Calculated properties

compound  symmetry  system  method  remark  result  experiment
Pd5Zr  F-43m  -  DFT (PBEsol)  -  average DOS within approximately ±0.2 eV of the Fermi level 0.730 states/eV per atom  -
C15 Ru2Th  -  -  AM05  -  average DOS within approximately ±0.2 eV of the Fermi level 1.196 states/eV per atom  -
PtCoFe  I4mm  -  DFT-LDA  -  average DOS within approximately ±0.2 eV of the Fermi level 1.274 states/eV per atom; ⟨vF⟩ 2.770 10⁵ m/s; spin polarisation near the Fermi level -42.91 %; largest atomic spin magnetic moment 2.609 Bohr magnetons  -
VGe3  Pm-3n  uniaxial [111] strain of +2.4%  DFT (PBEsol)  -  average DOS within approximately ±0.2 eV of the Fermi level 0.577 states/eV per atom; spin polarisation near the Fermi level -35.16 %; largest atomic spin magnetic moment 1.367 Bohr magnetons; strain energy per atom -0.342 meV atom⁻¹; tension-positive uniaxial stress -0.370 GPa  -
VSe2 (vanadium diselenide)  P-3m1  -  DFT-LDA  -  average DOS within approximately ±0.2 eV of the Fermi level 0.794 states/eV per atom; ⟨vF⟩ 3.083 10⁵ m/s; largest atomic spin magnetic moment 0.000 Bohr magnetons  -
MoTaB2  R-3m  -  WC  -  average DOS within approximately ±0.2 eV of the Fermi level 0.327 states/eV per atom; ⟨vF⟩ 5.234 10⁵ m/s  -
MnP-type iron monophosphide  Pnma  -  vdW-DF-C09  doubtful  average DOS within approximately ±0.2 eV of the Fermi level 0.267 states/eV per atom  -
BaGe (barium monogermanide)  Cmcm  -  LDA+SOC  -  average DOS within approximately ±0.2 eV of the Fermi level 0.342 states/eV per atom; ⟨vF⟩ 3.304 10⁵ m/s  -
TiZrBr3Cl3  P31m  -  DFT (PBE)  -  average DOS within approximately ±0.2 eV of the Fermi level 0.534 states/eV per atom; spin polarisation near the Fermi level 80.46 %; largest atomic spin magnetic moment 0.294 Bohr magnetons  -
Bi2SnPb  P3m1  with the lattice vectors of PbGeBi2  DFT (PBE)  -  average DOS within approximately ±0.2 eV of the Fermi level 0.469 states/eV per atom  -
GaInTe2  R-3m  -  DFT-LDA  -  average DOS within approximately ±0.2 eV of the Fermi level 0.426 states/eV per atom; ⟨vF⟩ 9.262 10⁵ m/s  -
BaSnSO6  F-43m  -  DFT (PBE)  doubtful  average DOS within approximately ±0.2 eV of the Fermi level 0.346 states/eV per atom  -
beta-iron monoboride  Pnma  -  DFT (PBEsol)  -  average DOS within approximately ±0.2 eV of the Fermi level 0.794 states/eV per atom; spin polarisation near the Fermi level -73.38 %; largest atomic spin magnetic moment 1.214 Bohr magnetons  ordered moment 1.1 μB (for Fe, 4 K, magnetisation)
LaAg4Ba  F-43m  -  DFT (PBE)  -  average DOS within approximately ±0.2 eV of the Fermi level 0.857 states/eV per atom  -
HfWC  P3m1  -  DFT-LDA  -  average DOS within approximately ±0.2 eV of the Fermi level 0.385 states/eV per atom; ⟨vF⟩ 2.260 10⁵ m/s  -
Ni2LaGe2  I4/mmm  uniaxial [001] strain of +1%  DFT (PBE)  -  average DOS within approximately ±0.2 eV of the Fermi level 0.805 states/eV per atom  -
ZrTiSn2  Pmn21  -2.25% biaxial strain in the (010) plane  DFT-LDA  doubtful  average DOS within approximately ±0.2 eV of the Fermi level 0.378 states/eV per atom  -
Nb2AsP  Imm2  -  DFT (PBEsol)  doubtful  average DOS within approximately ±0.2 eV of the Fermi level 0.172 states/eV per atom; ⟨vF⟩ 3.136 10⁵ m/s  -
NiCoFe  P3m1  (0001) in-plane biaxial strain of +1.5%  DFT (PBEsol)  -  average DOS within approximately ±0.2 eV of the Fermi level 1.242 states/eV per atom; ⟨vF⟩ 2.369 10⁵ m/s; spin polarisation near the Fermi level -74.69 %; largest atomic spin magnetic moment 2.585 Bohr magnetons  -
Zn2CoTi  Fm-3m  with the lattice vectors of TiPdZn2  DFT (PBEsol)  -  average DOS within approximately ±0.2 eV of the Fermi level 0.625 states/eV per atom; ⟨vF⟩ 3.246 10⁵ m/s; largest atomic spin magnetic moment 0.000 Bohr magnetons  -
antiperovskite InTi3C  -  -  rSCAN  -  average DOS within approximately ±0.2 eV of the Fermi level 0.640 states/eV per atom  -
ZrSSe  P-6m2  -  DFT (PBE)  doubtful  average DOS within approximately ±0.2 eV of the Fermi level 0.234 states/eV per atom  -
Nb5Al2C3  R-3m  +1.5% biaxial strain in the (0001) plane  DFT (PBEsol)  -  average DOS within approximately ±0.2 eV of the Fermi level 0.338 states/eV per atom; avg. in-plane stress (+ = tension) 5.370 GPa  -
RuRh2CoAl4  P4mm  -0.75% biaxial strain in the (001) plane  DFT (PBEsol)  -  average DOS within approximately ±0.2 eV of the Fermi level 0.294 states/eV per atom; strain energy per atom 1.759 meV atom⁻¹; avg. in-plane stress (+ = tension) -2.956 GPa  -
SiSn  P-3m1  -  RPBE  doubtful  average DOS within approximately ±0.2 eV of the Fermi level 0.305 states/eV per atom  -
WHfC2  Pmm2  -  revTPSS  -  average DOS within approximately ±0.2 eV of the Fermi level 0.747 states/eV per atom; ⟨vF⟩ 3.013 10⁵ m/s  -
MoWTe2S2  -  nanosheet  optB88-vdW  -  average DOS within approximately ±0.2 eV of the Fermi level 0.334 states/eV per atom  -
W3Mo2  C2/m  -  DFT (PBEsol)  -  average DOS within approximately ±0.2 eV of the Fermi level 0.498 states/eV per atom  -
Fe2CrHf  P4/mmm  uniaxial [001] strain of -1.2%  DFT (PBE)  -  average DOS within approximately ±0.2 eV of the Fermi level 1.179 states/eV per atom; ⟨vF⟩ 1.957 10⁵ m/s; strain energy per atom 1.719 meV atom⁻¹; tension-positive uniaxial stress -2.627 GPa  -
IrPt  R-3m  +1.5% biaxial strain in the (10-10) plane  DFT-LDA  -  average DOS within approximately ±0.2 eV of the Fermi level 1.337 states/eV per atom; ⟨vF⟩ 4.781 10⁵ m/s; strain energy per atom 11.16 meV atom⁻¹; avg. in-plane stress (+ = tension) 7.847 GPa  -
TiHfN2  C2/m  (100) in-plane biaxial strain of +1.5%  DFT (PBEsol)  -  average DOS within approximately ±0.2 eV of the Fermi level 0.395 states/eV per atom; strain energy per atom 7.024 meV atom⁻¹; avg. in-plane stress (+ = tension) 7.339 GPa  -
SnTiTe4  P3m1  -  DFT-LDA  -  average DOS within approximately ±0.2 eV of the Fermi level 0.615 states/eV per atom  -